rock-salt SnAs (space group Fm-3m)
functional: PBEsol
bulk modulus: 71 GPa

Mg2Pb (space group Fm-3m), on the lattice of Mg2Sn
functional: LDA
bulk modulus: 52 GPa
observed: unstrained Mg2Pb (Fm-3m): bulk modulus = 38.6 GPa (Voigt average from measured stiffnesses)

Al5P3Sb2 (space group R3m)
functional: PET-MAD-S 1.6 (machine-learned potential)
bulk modulus: 65 GPa

Na6BiAs (space group No. 123)
functional: r2SCAN
remark: doubtful: the result may have an error that comes from the set-up or the analysis
bulk modulus: 25 GPa

In3GaBi4 (space group No. 215)
functional: PBE
bulk modulus: 32 GPa

MnFe2Ni9 (space group No. 123)
functional: MACE-MPA-0 (machine-learned potential)
bulk modulus: 201 GPa

Cu3Au-type Pt3Pb
functional: r2SCAN
bulk modulus: 195 GPa

BaB6 (space group No. 221)
functional: PET-OMAD-S (machine-learned potential)
bulk modulus: 148 GPa

Ge3C (space group No. 156)
functional: GFN1-xTB (tight binding)
bulk modulus: 95 GPa

Ta3Nb3C2S4 (space group No. 164)
functional: MACE-MPA-0 (machine-learned potential)
bulk modulus: 174 GPa

face-centered cubic Pt
functional: PBEsol
bulk modulus: 290 GPa
observed: bulk modulus = 278 GPa

Zn6S3SeTe2 (space group No. 156)
functional: PET-OMat-S (machine-learned potential)
bulk modulus: 54 GPa

CsCl-type MgPd
functional: PBE
bulk modulus: 93 GPa

diamond-cubic Si (space group Fd-3m), at 8 GPa
functional: PBE+D3(BJ)
bulk modulus: 127 GPa
observed: Si (diamond, Fd-3m) at ambient pressure: bulk modulus = 98 GPa

AuS (space group No. 225)
functional: PBEsol
bulk modulus: 126 GPa

strontiofluorite (SrF2)
functional: BLYP
bulk modulus: 68 GPa
observed: bulk modulus = 70.6 GPa (260 K, from single-crystal elastic constants)

Pt2PdNiGe4 (space group Pm)
functional: PET-OMat-S (machine-learned potential)
bulk modulus: 132 GPa

face-centered cubic Au
functional: WC
bulk modulus: 175 GPa
observed: bulk modulus = 169 GPa (polycrystal, hard-drawn)

HfGeO4 (space group No. 14)
functional: PBE
bulk modulus: 204 GPa
observed: HfGeO4 (I41/a): bulk modulus = 242 GPa

TaTiO4 (space group No. 14)
functional: MACE-MPA-0 (machine-learned potential)
bulk modulus: 229 GPa

Al2NP (space group No. 115)
functional: PBE
bulk modulus: 121 GPa

vacancy-ordered double perovskite Cs2WCl6 (space group Fm-3m)
functional: PET-OMAD-S (machine-learned potential)
bulk modulus: 12 GPa

WCrAl10 (space group No. 149)
functional: SevenNet-l3i5 (machine-learned potential)
bulk modulus: 117 GPa

LaLu3S4 (space group No. 221)
functional: PBE
bulk modulus: 95 GPa